| Crystal | Space group | System | experiment | Theory | Result |
|---|---|---|---|---|---|
| YScGaN3 | P3m1 | - | - | PBEsol | directionally averaged hole effective mass (harmonic mean) 0.613 m0; VRH shear modulus G 81.13 GPa; Hill Young's modulus E_H 213.8 GPa; elastic stiffness coefficient c11 347.9 GPa; elastic stiffness coefficient c12 140.2 GPa |
| Sn4PbGe3 | Pm | - | - | MACE-MPA-0 (machine-learned potential) | volume 31.3 Å³ per atom |
| WMoO6 | P4cc | -0.5% biaxial strain in the (100) plane | - | PBEsol | c-axis length 7.934 Å; density 5.841 g/cm3; mean nearest-neighbour (NN) spacing 1.812 Å; distance from tungsten to the furthest atom in its first coordination sphere 1.897 Å; strain perpendicular to the (100) plane 0.102 % |
| TaWC2 | P4/mmm | -0.75% biaxial strain in the (001) plane | - | PBE | calculated energy gap 0.00 eV |
| CdHgS2 | P-4m2 | - | - | WC | calculated minimum direct energy gap 0.212 eV |
| high-temperature hexagonal CsCuCl3 | P63/mmc | - | CsCuCl3 (phase not stated): ordered moment = 0.58 μB (for Cu, 4.2 K, neutron diffraction) | PBE | electronic density of states near the Fermi level (within about 0.2 eV) 0.817 states/eV per atom; spin polarization near the Fermi level -98.50 %; highest spin magnetic moment among all atomic sites 0.531 Bohr magnetons |
| Cu2AlGaS4 | P-3m1 | - | - | PBE | lowest zone-centre optic mode frequency (negative when imaginary) 24.49 1/cm |
| InGa2Al3P6 | Pm | - | - | PBEsol | a-axis lattice constant 5.511 Å; lattice parameter b 3.907 Å; c-axis length 11.75 Å; density 3.422 g/cm3; mean nearest-neighbour (NN) spacing 2.374 Å; lattice parameter β (conventional cell) 90.02 deg |
| Cd3BN3 | P4/mmm | -1% uniaxial strain along [100] | - | PBEsol | volume 13.1 Å³ per atom |
| alpha-MoSi2 | - | -1.2% uniaxial strain along [001] | unstrained MoSi2 (I4/mmm): volume = 13.42 Å³/atom (diffraction) | PET-MAD-S 1.6 (machine-learned potential) | volume 13.2 Å³ per atom |
| TiMo3N2 | Imm2 | -1% biaxial strain in the (001) plane | - | PBE | electronic density of states near the Fermi level (within about 0.2 eV) 0.396 states/eV per atom; strain energy 4.503 meV atom⁻¹; avg. in-plane stress (+ = tension) -5.909 GPa |
| Sn5Ge7 | Cm | - | - | MACE-MPA-0 (machine-learned potential) | volume 28.2 Å³ per atom |